First-principles data

| crystal | symmetry | functional | result | lab value |
|---|---|---|---|---|
| hexagonal Sc4MgC2Te | P-6m2 | r2SCAN meta-GGA | largest on-site spin moment (sphere-integrated) 0.12 Bohr magnetons; mean spin-splitting energy over the uppermost 1 eV of the occupied bands 0.005 eV; average spin splitting within 1 eV above the conduction band minimum 0.017 eV; maximum spin polarisation of the current 0.0 %; energy of the lowest competing magnetic order relative to the lowest altermagnetic order 0.2 meV per magnetic atom | - |
| orthorhombic Li5WBr8 | Cmmm | r²SCAN+U | largest on-site spin moment (sphere-integrated) 2.11 Bohr magnetons | - |
| orthorhombic K3TcO3 | Cmcm | r2SCAN meta-GGA | largest on-site spin moment (sphere-integrated) 0.90 Bohr magnetons | - |
| hexagonal MnIr3 | P63/mmc | r2SCAN meta-GGA | largest on-site spin moment (sphere-integrated) 3.32 Bohr magnetons | - |
| orthorhombic CsCmNb2O7 | Pmc21 | r2SCAN meta-GGA | largest on-site spin moment (sphere-integrated) 6.37 Bohr magnetons; mean spin-splitting energy over the uppermost 1 eV of the occupied bands 0.019 eV; average spin splitting within 1 eV above the conduction band minimum 0.007 eV; energy of the lowest competing magnetic order relative to the lowest altermagnetic order 0.0 meV per magnetic atom | - |
| tetragonal Cs2CuCdCl6 | I4/mmm | r²SCAN+U+rVV10 | largest on-site spin moment (sphere-integrated) 0.57 Bohr magnetons | - |
| CrSn(PO4)2 | P21/m | r²SCAN+U | largest on-site spin moment (sphere-integrated) 3.09 Bohr magnetons | - |
| tetragonal CuFeRhS4 | P4122 | r2SCAN meta-GGA | largest on-site spin moment (sphere-integrated) 2.06 Bohr magnetons; mean spin-splitting energy over the uppermost 1 eV of the occupied bands 0.034 eV; average spin splitting within 1 eV above the conduction band minimum 0.035 eV; energy of the lowest competing magnetic order relative to the lowest altermagnetic order 0.7 meV per magnetic atom | - |
| monoclinic Cs2Na2IrO4 | C2/m | r2SCAN meta-GGA | largest on-site spin moment (sphere-integrated) 1.19 Bohr magnetons | - |
| monoclinic Cs2CaPaSe4 | P2/m | r²SCAN+rVV10 | largest on-site spin moment (sphere-integrated) 0.98 Bohr magnetons | - |
| orthorhombic Li2VCl4 | Cmmm | r²SCAN+U | largest on-site spin moment (sphere-integrated) 2.49 Bohr magnetons | - |
| LiGaCr4S8 | F-43m | r2SCAN meta-GGA | largest on-site spin moment (sphere-integrated) 2.73 Bohr magnetons; energy of the lowest competing magnetic order relative to the lowest altermagnetic order -33 meV per magnetic atom | - |
| RbAgPuTe2S | P21/m | r²SCAN+rVV10 | largest on-site spin moment (sphere-integrated) 4.38 Bohr magnetons | - |
| BaLa2MnS5 | I4/mcm | r2SCAN meta-GGA | largest on-site spin moment (sphere-integrated) 3.99 Bohr magnetons | ordered moment = 4.21 μB (for Mn, 7 K, powder neutron diffraction) |
| tetragonal Mg6ZnVO8 | P4/mmm | r²SCAN+U | largest on-site spin moment (sphere-integrated) 2.21 Bohr magnetons | - |
| monoclinic Sr4LaFe4CrO15 | Cm | r²SCAN+U | largest on-site spin moment (sphere-integrated) 3.78 Bohr magnetons | - |
| Mg14CoVO16 | P4/mmm | r²SCAN+U | largest on-site spin moment (sphere-integrated) 2.59 Bohr magnetons | - |
| NpSi | Cmcm | r2SCAN meta-GGA | largest on-site spin moment (sphere-integrated) 3.70 Bohr magnetons | - |
| orthorhombic BaZnMnTe3 | Cmcm | r²SCAN+rVV10 | largest on-site spin moment (sphere-integrated) 4.52 Bohr magnetons; mean spin-splitting energy over the uppermost 1 eV of the occupied bands 0.022 eV; average spin splitting within 1 eV above the conduction band minimum 0.024 eV; energy of the lowest competing magnetic order relative to the lowest altermagnetic order -0.3 meV per magnetic atom | - |
| tetragonal CsMnIn2Br5 | I4/mcm | r²SCAN+U+rVV10 | largest on-site spin moment (sphere-integrated) 4.40 Bohr magnetons | - |
| orthorhombic VZn5 | Cmmm | r2SCAN meta-GGA | largest on-site spin moment (sphere-integrated) 1.91 Bohr magnetons | - |
| C4H9CuNO3 | P21/c | r²SCAN+rVV10 | largest on-site spin moment (sphere-integrated) 0.64 Bohr magnetons; energy of the lowest competing magnetic order relative to the lowest altermagnetic order -14 meV per magnetic atom | - |
| Hf3Zr3FeSn2 | P-62m | r2SCAN meta-GGA | largest on-site spin moment (sphere-integrated) 1.63 Bohr magnetons | - |
| monoclinic La2MgCrO6 | C2/m | r²SCAN+U | largest on-site spin moment (sphere-integrated) 1.65 Bohr magnetons | - |
| MnFe2 | C2/m | r2SCAN meta-GGA | largest on-site spin moment (sphere-integrated) 3.26 Bohr magnetons | - |
| tetragonal TiV2Ga | P42/mmc | r2SCAN meta-GGA | largest on-site spin moment (sphere-integrated) 1.47 Bohr magnetons | - |
| URhGe2 | Immm | r2SCAN meta-GGA | largest on-site spin moment (sphere-integrated) 2.48 Bohr magnetons | - |
| tetragonal Li2GeVO5 | P4/nmm | r²SCAN+U | largest on-site spin moment (sphere-integrated) 0.71 Bohr magnetons | - |
| monoclinic Tl3LaCe2Se6 | C2/m | r²SCAN+rVV10 | largest on-site spin moment (sphere-integrated) 1.02 Bohr magnetons | - |
| tetragonal La2MnNi4Ge3 | P-4m2 | r2SCAN meta-GGA | largest on-site spin moment (sphere-integrated) 3.73 Bohr magnetons | - |
| hexagonal Co2Nb9S6 | P-62m | r2SCAN meta-GGA | largest on-site spin moment (sphere-integrated) 1.19 Bohr magnetons; energy of the lowest competing magnetic order relative to the lowest altermagnetic order -109 meV per magnetic atom | - |
| trigonal MoCl3 | P-31c | r²SCAN+U+rVV10 | largest on-site spin moment (sphere-integrated) 2.13 Bohr magnetons | - |